{"formula": "stannite-type copper magnesium tin sulfide", "xc": "GW (G0W0 from r2SCAN)", "calculated VBM–CBM gap [eV]": 1.4, "experiment": "band gap = 1.6 eV"}
{"formula": "PbCu2O2", "sg": "C2/c", "case": "on the r2SCAN structure", "xc": "G0W0 from r2SCAN, plus r2SCAN's shift by spin-orbit coupling", "calculated VBM–CBM gap [eV]": 1.4, "experiment": "band gap = 1.7 eV (powder, optical measurement)"}
{"formula": "Rb3Ce3GeS8", "sg": "R-3m", "xc": "HSE", "calculated VBM–CBM gap [eV]": 1.1}
{"formula": "Br8 Fe2 Sr1 Tl1", "sg": "P1", "xc": "HSE", "calculated VBM–CBM gap [eV]": 1.5}
{"formula": "Ag2Ga2Te3Se", "sg": "C2", "xc": "GW (G0W0 from r2SCAN)", "calculated VBM–CBM gap [eV]": 1.4}
{"formula": "gamma-disilver tungstate", "case": "r²SCAN-relaxed geometry", "xc": "G0W0 from HSE06", "calculated VBM–CBM gap [eV]": 4.3, "experiment": "band gap = 3.21 eV (powder, diffuse reflectance)"}
{"formula": "iron trigallide (FeGa3)", "sg": "P42/mnm", "case": "r²SCAN-relaxed geometry", "xc": "G0W0 from r2SCAN", "calculated VBM–CBM gap [eV]": 0.7}
{"formula": "Am2 Cl6 Rb1", "sg": "P-31m", "xc": "HSE", "calculated VBM–CBM gap [eV]": 0.2}
{"formula": "monoclinic silver orthovanadate", "case": "r²SCAN-relaxed geometry", "xc": "G0W0 from r2SCAN", "calculated VBM–CBM gap [eV]": 2.2}
{"formula": "La1 O6 Ru1 Sb1", "sg": "P312", "xc": "HSE", "calculated VBM–CBM gap [eV]": 2.0}
{"formula": "elpasolite caesium silver bismuth chloride", "case": "lattice parameters and atomic positions from r2SCAN+rVV10", "xc": "G0W0 from HSE06", "calculated VBM–CBM gap [eV]": 3.9, "experiment": "band gap = 2.77 eV (double perovskite)"}
{"formula": "ordered CuAlTe1.5Se0.5", "sg": "C2", "xc": "GW (G0W0 from r2SCAN)", "calculated VBM–CBM gap [eV]": 2.2}
{"formula": "diiridium trisulfide (Ir2S3)", "sg": "Pbcn", "xc": "GW (G0W0 from r2SCAN)", "calculated VBM–CBM gap [eV]": 1.4}
{"formula": "Cu2 Mg1 Sn1 Te4", "sg": "I-4", "xc": "GW (G0W0 from HSE06)", "calculated VBM–CBM gap [eV]": 1.0}
{"formula": "Pb1 Sn3 Te4", "sg": "Pm-3m", "xc": "GW (G0W0 from HSE06)", "calculated VBM–CBM gap [eV]": 0.3}
{"formula": "La3BiO6", "sg": "R-3", "xc": "GW (G0W0 from r2SCAN)", "calculated VBM–CBM gap [eV]": 4.3}
{"formula": "Ag1 As1 Se2", "sg": "R-3m", "case": "r²SCAN-relaxed geometry", "xc": "G0W0 from r2SCAN", "calculated VBM–CBM gap [eV]": 0.4, "experiment": "Ag1 As1 Se2 (rocksalt (B1), Fm-3m): band gap = 0.9 eV"}
{"formula": "Cu3 P1 S2 Se2", "sg": "Pmn21", "xc": "GW (G0W0 from r2SCAN)", "calculated VBM–CBM gap [eV]": 1.5}
{"formula": "zinc-blende GaSb", "sg": "F-43m", "case": "on the r2SCAN+rVV10 structure", "xc": "an optimally tuned hybrid with spin-orbit coupling", "calculated VBM–CBM gap [eV]": 0.5, "experiment": "band gap = 0.7 eV (sphalerite)"}
{"formula": "thorium nitride chloride (ThNCl)", "sg": "P4/nmm", "xc": "GW (G0W0 from r2SCAN)", "calculated VBM–CBM gap [eV]": 3.9, "experiment": "band gap = 3.79 eV (UV-vis diffuse reflectance)"}
{"formula": "BaZnPF", "sg": "P4/nmm", "xc": "GW (G0W0 from r2SCAN)", "calculated VBM–CBM gap [eV]": 1.6}
{"formula": "Ruddlesden-Popper distrontium titanate", "sg": "I4/mmm", "case": "r²SCAN-relaxed geometry", "xc": "G0W0 from PBE", "calculated VBM–CBM gap [eV]": 3.8, "experiment": "band gap = 3.33 eV (Ruddlesden-Popper n=1 layered perovskite, tetragonal, powder, UV-Vis diffuse reflectance)"}
{"formula": "NaLa(CO3)2", "sg": "Pmc21", "xc": "GW (G0W0 from r2SCAN)", "calculated VBM–CBM gap [eV]": 8.0}
{"formula": "Ba3Rh2ZrO9", "sg": "P63/mmc", "xc": "HSE", "calculated VBM–CBM gap [eV]": 0.8}